formula & symmetry & system & observed & theory & remark & result \\
\hline
Au$_{3}$Cu$_{3}$Pt$_{2}$ & P2/c & superlattice with 2/2 periodicity & - & DFT (r2SCAN) & - & volume per atom 15 A^3/atom \\
L12 Pd3Sn & Pm-3m & - & - & LAK & doubtful: it includes the strain energy of another functional's geometry & formation energy per atom -0.4 eV atom⁻¹ \\
B11 TiAg & P4/nmm & - & TiAg (P4/mmm): volume = 17.17 Å³/atom (diffraction) & MACE-MPA-0 (machine-learned potential) & - & volume per atom 18 A^3/atom \\
ZnCo$_{4}$Hf & F$\bar{4}$3m & - & - & SevenNet-l3i5 (machine-learned potential) & - & Poisson's ratio (Hill) 0.350; speed of sound (longitudinal, polycrystalline) 5.007 km s⁻¹; polycrystalline shear wave velocity 2.404 km s⁻¹; Debye temperature derived from elastic moduli 345.1 K \\
AgCa$_{2}$N & Cmcm & - & - & PET-OMAD-S (machine-learned potential) & - & volume per atom 20 A^3/atom \\
NiPdGe & P4/nmm & - & - & DFT (r2SCAN) & - & density of states within about 0.4 eV of the Fermi energy 0.208 states/eV per atom \\
Sb$_{2}$S$_{2}$Te & - & two-dimensional (2D) nanosheet, 2L, parallel orientation, S eclipsing S & - & HSE06+D3 & - & calculated E$_{g}$ (direct) 1.542 eV; binding energy per unit area between the two layers 0.140 J m-2 \\
ordered Mo$_{0.5}$W$_{0.5}$Ge$_{2}$ & Cmmm & superlattice with 1/1 periodicity & - & DFT (r2SCAN) & - & density of states within about 0.4 eV of the Fermi energy 0.216 states/eV per atom \\
ordered Hf$_{0.25}$Zr$_{0.25}$Ti$_{0.5}$Se$_{0.5}$Te$_{1.5}$ & Pm & superlattice with 1/1 periodicity & - & r2SCAN+D3(BJ) & - & density of states within about 0.4 eV of the Fermi energy 0.358 states/eV per atom \\
AgAu & R$\bar{3}$m & - & - & MS2 & - & density of states within about 0.4 eV of the Fermi energy 0.271 states/eV per atom \\
Te$_{2}$As$_{2}$S & - & two-dimensional (2D) nanosheet, parallel bilayer, Te-on-As stacking & - & PET-MAD-S 1.6+D3(BJ) (machine-learned potential) & - & binding energy per unit area between the two layers 0.346 J m-2 \\
AgCuRb$_{4}$P$_{2}$ & Amm2 & superlattice with 2/2 periodicity & - & DFT-PBEsol & - & electron effective mass 0.38 m₀ \\
VPdIr2Pt2 & Cm & 2 + 2 superlattice & - & hybrid DFT (HSE06) & - & volume per atom 14 A^3/atom \\
Ba2HgSn & P4/mmm & - & - & AM05 & doubtful: it includes the strain energy of another functional's geometry & formation energy per atom -0.6 eV atom⁻¹ \\
zinc metastannate & - & two-dimensional (2D) nanosheet, bilayer, one layer rotated by 180°, O over deeper-lying O & - & BEEF-vdW & - & binding energy per unit area between the two layers 0.187 J m-2 \\
IrFe$_{3}$Hf$_{4}$ & P4/mmm & - & - & hybrid DFT (HSE06) & - & density of states within about 0.4 eV of the Fermi energy 0.503 states/eV per atom; spin polarisation near the Fermi level -2.48 %; largest atomic spin magnetic moment 2.680 μB \\